HSE predicts that AsS2Tl (Cc) has a computed E_g^dir of 1.99 eV. When AsS2Tl (lorandite, P21/c) is measured, the band gap is 2.25 eV (single crystal, polarized optical spectroscopy).

HSE06+D3 gives GaInS3 (Ama2) a computed E_g^dir of 3.04 eV, a ρ of 4.17 g/cm^3 and a formation energy ΔE_cp relative to the most competing phases of 17 meV atom⁻¹. In experiments on GaInS3 (P61), the band gap is 2.73 eV (imaging spectroscopic ellipsometry).

r²SCAN+rVV10 gives BaCd3Sb4Sr2 (I-42d) a computed E_g^dir of 0.75 eV.

r²SCAN predicts that AsBeCaF (R-3m) has a computed E_g^dir of 1.61 eV.

r²SCAN+rVV10 predicts that F11H5O5Si4 (P1) has a computed E_g^dir of 7.33 eV.

HSE gives KO6VW (Cc) a computed E_g^dir of 3.86 eV.

HSE predicts that PdGa2Cl6 (Fm-3m) has a computed E_g^dir of 1.62 eV.

HSE predicts that CaCdCl4 (R-3m) has a computed E_g^dir of 5.25 eV.

HSE predicts that CsPbClF2 (Cm) has a computed E_g^dir of 4.60 eV.

PBE0 gives O8PbSi3 (Immm) a computed E_g^dir of 4.85 eV, a computed E_gap with SO coupling of 4.88 eV and a ρ of 6.31 g/cm^3.

HSE predicts that BeI4Na2 (P21) has a computed E_g^dir of 4.57 eV and a computed E_gap with SO coupling of 4.25 eV.

HSE predicts that antimonyl iodide (P21) has a computed E_g^dir of 2.29 eV.

HSE gives Cl5K3Pd (Pnma) a computed E_g^dir of 3.26 eV.

r²SCAN+U gives Li2NiCoO4 (P2/c) a computed E_g^dir of 0.93 eV.

HSE predicts that Cs2F5OV (Imm2) has a computed E_g^dir of 4.96 eV.

r²SCAN+rVV10 gives BF6HK2 (R3m) a computed E_g^dir of 7.26 eV.

HSE gives CsHgI3 (Pmm2) a computed E_g^dir of 2.22 eV.

HSE gives tellurium(IV) oxide (P212121) a computed E_g^dir of 4.44 eV and a computed E_gap with SO coupling of 4.13 eV. When TeO2 (P41212) is measured, the optical gap is 3.5 eV. When TeO2 (alpha-TeO2 (paratellurite), P41212) is measured, the smallest direct gap is 3.79 eV (powder, diffuse reflectance spectroscopy).

r²SCAN predicts that Ba3LuO9Sb2 (I4/mmm) has a computed E_g^dir of 2.27 eV.

HSE predicts that Br4CeFLi (I-4) has a computed E_g^dir of 2.32 eV.

HSE06+D3 gives H2INaS (Pmma) a computed E_g^dir of 5.05 eV, a ρ of 2.72 g/cm^3 and a formation energy ΔE_cp relative to the most competing phases of 36 meV atom⁻¹.

HSE predicts that Sb2O3 (Iba2) has a computed E_g^dir of 3.18 eV. As measured, Sb2O3 (Pccn) has a band gap of 3.32 eV (powder, UV-Vis diffuse reflectance).

r²SCAN predicts that Be2F6KLi (I4) has a computed E_g^dir of 7.65 eV.

HSE predicts that BaFFeO2 (P4/mmm) has a computed E_g^dir of 2.90 eV.

GGA-PBEsol gives Cl2HgLi2S (Cmc21) a computed E_g^dir of 3.54 eV.

r²SCAN gives CeCdN2 (R-3m) a computed E_g^dir of 1.60 eV.

HSE gives sodium hexafluoroarsenate(V) (Fm-3m) a computed E_g^dir of 8.11 eV.

HSE predicts that SrTe4Y2 (P2/m) has a computed E_g^dir of 1.34 eV.

HSE gives Cl4MgRb2 (I4/mmm) a computed E_g^dir of 6.59 eV.

HSE gives lautite (AsCuS) a computed E_g^dir of 0.86 eV, a ρ of 4.80 g/cm^3 and a formation energy ΔE_cp relative to the most competing phases of -36 meV atom⁻¹. Experimentally, AsCuS (lautite, Pna21) has a density of 4.9 g/cm³.

r²SCAN+rVV10 gives Ca2N3V (P-1) a computed E_g^dir of 1.67 eV.

HSE predicts that B4F3N3 (P-62m) has a computed E_g^dir of 5.88 eV.